First-principles data

C10H8I2N2Pt [C2/c], at 2 GPa by r2SCAN+D3(BJ)-ATM -> volume 12 Å³/atom [experimental value: C10H8I2N2Pt (C2/c) at ambient pressure: volume = 13.24 Å³/atom (295 K, diffraction)]
NaSr$_{2}$Ca$_{2}$B$_{3}$N$_{6}$ [Fmmm] by rev-vdW-DF2 -> electron effective mass 0.38 m_e
SnSSe [P2] by r2SCAN+D3(BJ) -> mean distance from the Sn site to its 4 nearest neighbours 2.479 Å
SnCd$_{4}$SSe$_{4}$ [R3m] by LDA (remark: doubtful: it includes the strain energy of another functional's geometry) -> formation energy -0.5 eV/atom
ScNi$_{4}$Cu [F$\bar{4}$3m] by SevenNet-l3i5 (machine-learned potential) -> volume 13 Å³/atom
SrAu2GeO4 [I222], -2% uniaxial strain along [010] by HSE06 -> calculated band gap 1.4 eV
MnPbSb2O8 [Cmmm] by PBEsol -> volume 13 Å³/atom
Ag$_{2}$CuSbS$_{4}$ [I$\bar{4}$2m] by HSE06 (remark: doubtful: it includes the strain energy of another functional's geometry) -> formation energy -0.2 eV/atom
MoAu$_{4}$ [C2/m] by PBEsol -> volume 17 Å³/atom
Mg$_{4}$Ce$_{2}$PtCu [Amm2] by r2SCAN -> density of states within about 0.2 eV of the Fermi level 1.018 states/eV per atom, spin polarisation near the Fermi level 56.62 %, largest spin moment on one atom 0.990 μB
VCu$_{5}$ [Cmmm] by PET-OMat-S (machine-learned potential) -> volume 12 Å³/atom
LaMnNP [P4/nmm], +3% biaxial strain in the (001) plane by PBEsol -> lattice constant a 3.879 Å, lattice constant c 7.912 Å, density 6.663 g/cm³, mean distance to the nearest neighbour 2.034 Å, shortest distance from La to its first shell of neighbours 2.444 Å, longest distance from La to its first shell of neighbours 2.751 Å